Simulation summary

## Ti3Ba4O10 in I4/mmm
r2SCAN results
remark: has imaginary modes; without LO-TO splitting
top zone-centre optical mode: 643 cm^-1

## orthorhombic SiP2 in Pbam
r2SCAN+rVV10 results
remark: without LO-TO splitting
top zone-centre optical mode: 540 cm^-1
experimental value: SiP2 (Pa-3): highest zone-centre phonon = 485 cm⁻¹ (Raman scattering)

## GaIn7O12 in C2/c
r2SCAN results
remark: without LO-TO splitting
top zone-centre optical mode: 637 cm^-1

## V2O2CN2 in P-3m1
r2SCAN results
remark: without LO-TO splitting
top zone-centre optical mode: 2130 cm^-1

## Sc2ZnF8 in C2/m
r2SCAN results
remark: without LO-TO splitting
top zone-centre optical mode: 606 cm^-1

## AgCO2 in P2_1/c
r2SCAN results
remark: without LO-TO splitting
top zone-centre optical mode: 1653 cm^-1

## cuspidine (Ca4Si2O7F2)
r2SCAN results
remark: without LO-TO splitting
top zone-centre optical mode: 1063 cm^-1

## huntite-type LaFe3B4O12
r2SCAN+U results
remark: without LO-TO splitting
top zone-centre optical mode: 1308 cm^-1

## MnTlCl3 in Pnma
r2SCAN+U+rVV10 results
remark: without LO-TO splitting
top zone-centre optical mode: 271 cm^-1

## ScSe2 in C2/m
r2SCAN results
remark: without LO-TO splitting
top zone-centre optical mode: 275 cm^-1

## AgKCO3 in Ibca
r2SCAN results
remark: without LO-TO splitting
top zone-centre optical mode: 1554 cm^-1

## NaCdVO4 in Cmcm
r2SCAN results
remark: without LO-TO splitting
top zone-centre optical mode: 900 cm^-1

## Bi2Co2NbSc in Pmn2_1
r2SCAN results
remark: without LO-TO splitting
top zone-centre optical mode: 271 cm^-1

## AlBiTeO6 in P312
r2SCAN results
remark: without LO-TO splitting
top zone-centre optical mode: 720 cm^-1

## Ag4TiS4 in I-42m
r2SCAN results
remark: has imaginary modes; without LO-TO splitting
top zone-centre optical mode: 394 cm^-1

## BaCu3V2O10H2 in C2/m
r2SCAN results
remark: has imaginary modes; without LO-TO splitting
top zone-centre optical mode: 2733 cm^-1

## C3H11NO7P2Zn in P-1
r2SCAN+rVV10 results
remark: without LO-TO splitting
top zone-centre optical mode: 3221 cm^-1

## CdZnSe2 in I-42d
r2SCAN+rVV10 results
remark: without LO-TO splitting
top zone-centre optical mode: 220 cm^-1

## KFe3(SeO4)2(OH)6 in R-3m
r2SCAN+U results
remark: without LO-TO splitting
top zone-centre optical mode: 3580 cm^-1

## M-NbDyO4
r2SCAN results
remark: without LO-TO splitting
top zone-centre optical mode: 813 cm^-1

## Zr2ZnSrN4 in Cmcm
r2SCAN results
remark: without LO-TO splitting
top zone-centre optical mode: 758 cm^-1

## In3CuSb2Te2 in P-4m2
r2SCAN+rVV10 results
remark: without LO-TO splitting
top zone-centre optical mode: 187 cm^-1

## CoSnS2O8 in P-1
r2SCAN+U results
remark: has imaginary modes; without LO-TO splitting
top zone-centre optical mode: 1218 cm^-1

## VNbCa2O6 in P2_1/c
r2SCAN+U results
remark: without LO-TO splitting
top zone-centre optical mode: 785 cm^-1